Ba2OTe in No. 129 | CAM-B3LYP | calculated band gap E_g: 5.39 eV; vs observed: optical gap 2.93 eV (for light polarised perpendicular to c, at an unstated temperature, by optical absorption, on a thin flake of a single crystal)
VFe3Se4 in No. 215 | r²SCAN+SOC (remark: doubtful) | total magnetic moment per atom: 1.12 μ_B/atom
ZnCuO2 in P4/mmm | DFT (LDA) | mean density of states in a window of roughly ±0.4 eV centred on E_F: 0.360 states/eV per atom
Ca2PtSe in R-3m, on the lattice of Ba2PtSe | DD-RSH-CAM | calculated band gap E_g: 1.68 eV
CdGaAlSTe2Se in No. 1 | DFT-r2SCAN | largest normal-mode wavenumber at the simulation cell's Brillouin-zone center: 404.4 cm⁻¹ | alloy formation enthalpy from the P1 parent compounds CdGaAlSSe3 and CdGaAlSTe3: 5.130 meV/atom
MoRu2Si in P4/mmm | r²SCAN+SOC | mean density of states in a window of roughly ±0.4 eV centred on E_F: 0.556 states/eV per atom
In4N3As in P3m1 | PET-OMat-S (machine-learned potential) | lowest zone-center optical phonon frequency (negative if imaginary): 37.85 cm⁻¹
WRe2S5Te in No. 156, in the unit cell of WTa2S5Te | r²SCAN+D3(BJ) (remark: without LO-TO splitting) | highest Γ-point phonon frequency: 414 cm⁻¹